According to DD-PBE0, InVO4-V has a theoretical band gap of 3.0 eV.
According to rVV10, BiSbTe3 (P2/m) (1.5 GPa) (remark: without LO-TO splitting) has a top optical phonon of 150 cm-1. In the lab, BiSbTe3 (alloy, R-3m) at ambient pressure shows a highest zone-centre phonon of 155.5 cm⁻¹ (Raman).
According to PBEsol+D3(BJ)+SOC, RbCsMgBrCl3 (I4mm) (biaxially strained by +3% in the (001) plane) has a lowest optical phonon at the zone centre (negative if imaginary) of 46.60 cm⁻¹.
At the LDA level, LaPt5P (P4/mmm) shows an energy of formation of -0.7 eV/atom.
According to r²SCAN, Hf2NbN3 (Immm) has a density of states within about 0.2 eV of the Fermi level of 0.289 states/eV per atom.
According to GGA-PBEsol, TiMoC2 (R3m) has a volume of 10 Å³/atom.
At the DSH+SOC level, PbLaKSeTe2 (Cmcm) (lattice fixed to that of PbLaAgSeTe2) shows a theoretical smallest direct gap of 1.242 eV.
At the PET-MAD-S 1.6 (machine-learned potential) level, BaRaSr4S6 (C2/m) shows a transverse speed of sound in a polycrystal of 2.699 km/s and an elastic Debye temperature of 287.7 K.
According to r²SCAN, RhNiSi4 (R-3m) (remark: without LO-TO splitting) has a top optical phonon of 384 cm-1.
At the SCAN level, LaYGaSi (Amm2) shows an energy of formation of -0.8 eV/atom.
According to GGA-PBEsol, SrZn (Cmcm) (on the lattice of SrAl) has a phonon-limited resistivity at 300 K of 31 μΩ cm.
According to HSE, TaMo5 (P2/m) (-1% uniaxial strain along [100]) has a density of states within about 0.2 eV of the Fermi level of 0.403 states/eV per atom, an energy relative to the unstrained cell of 1.677 meV/atom and a uniaxial stress, positive in tension of -2.893 GPa.
According to PET-OMAD-S (machine-learned potential), fluorite-type PtSn2 (Fm-3m) (+2.4% biaxial strain in the (110) plane) has an energy relative to the unstrained cell of 5.297 meV/atom and a mean in-plane stress, positive in tension of 1.886 GPa.
According to r²SCAN, TiVW2N4 (Amm2) has an energy of formation of -1.0 eV/atom.
At the HSE level, Sr2TlTaO6 (C2/m) shows a theoretical smallest direct gap of 3.910 eV.
According to PET-OMat-S (machine-learned potential), YRuSi (P4/nmm) has a volume of 19 Å³/atom.